Formula & Space group & System & Method & Computed widest gap near the Fermi level [eV] & Computed gap between filled and empty levels [eV] & observed \\
\hline
4H-ZnS & P63mc & - & DFT (PBE) & 2.232 & 2.232 & band gap 3.85 eV (4H) \\
orthorhombic ordered W$_{0.5}$Mo$_{0.5}$Se$_2$ & Pmma, No. 51 & - & HSEsol & 1.374 & 1.374 & W0.5Mo0.5Se2 (monolayer, P63/mmc): optical gap 1.57 eV (monolayer, 300 K, photoluminescence) \\
monoclinic ordered Ge$_{0.2}$Si$_{0.8}$ & C2/m, No. 12 & Ga$_\text{Ge}$, 1 out of 6 & DFT (PBE) & 0.321 & 0.000 & Ge0.2Si0.8 (alloy, amorphous): optical gap 1.62 eV (film, hydrogenated (a-Si1-xGex:H), glow discharge) \\
orthorhombic ordered Ge$_{0.25}$Si$_{0.75}$O$_2$ & Cmmm, No. 65 & V$_\text{O}^{0}$ (site 2 of 3), 24-atom simulation cell & PBE0@PBE & 5.060 & 5.060 & - \\
rhombohedral BaTiO3 & R3m & F substituting for O, 1 in 21 & DFT (PBEsol) & 1.930 & 0.000 & undoped BaTiO3 (perovskite, P4mm): band gap 3.3 eV (approximate) \\
trigonal InGa$_3$Al$_2$N$_6$ & P3m1, No. 156 & C$_\text{N}$ (next to 1 Ga and 3 In), C doping level: 4.17% & DFT (PBE) & 0.498 & 0.000 & - \\
rhombohedral Hf$_3$Si$_3$N$_8$ & R3, No. 146 & S$_\text{N}$ (next to 3 Si), 1 out of 16 & rSCAN & 2.578 & 0.000 & - \\
rhombohedral Zr$_3$Ge$_3$N$_8$ & R$\bar{3}$m, No. 166 & Nb$_\text{Zr}$ (4-fold site), Nb doping level: 16.7% & DFT (PBEsol) & 1.175 & 0.000 & - \\
cubic ordered Cd$_{0.75}$Zn$_{0.25}$Te & P$\bar{4}$3m, No. 215 & - & DFT (PBE) & 0.701 & 0.701 & - \\
trigonal ordered W$_{0.25}$Mo$_{0.75}$SSe & P3m1, No. 156 & - & r2SCAN meta-GGA & 0.289 & 0.289 & - \\
monoclinic ordered Cd$_{0.5}$Hg$_{0.5}$Te & Cm, No. 8 & - & r2SCANh & 0.791 & 0.791 & - \\
Be2ZnCd3Te6 & P1 & neutral Te vacancy (site 4 of 6), 36-atom cell & HSE06@PBE & 2.396 & 2.396 & - \\